Calculated properties

formula; symmetry; expt.; functional; mean atomic volume [Å3/atom]
TiTa5B12; R-3m; -; DFT-r2SCAN; 9.0
FeVO4; C2/m; FeVO4 (Cmcm): volume 11.86 Å³/atom (diffraction); r²SCAN+U; 11.7
Sn4W7S14Cl8; P3; -; r²SCAN+rVV10; 23.4
CuAlTeSe; I212121; -; r²SCAN+rVV10; 24.1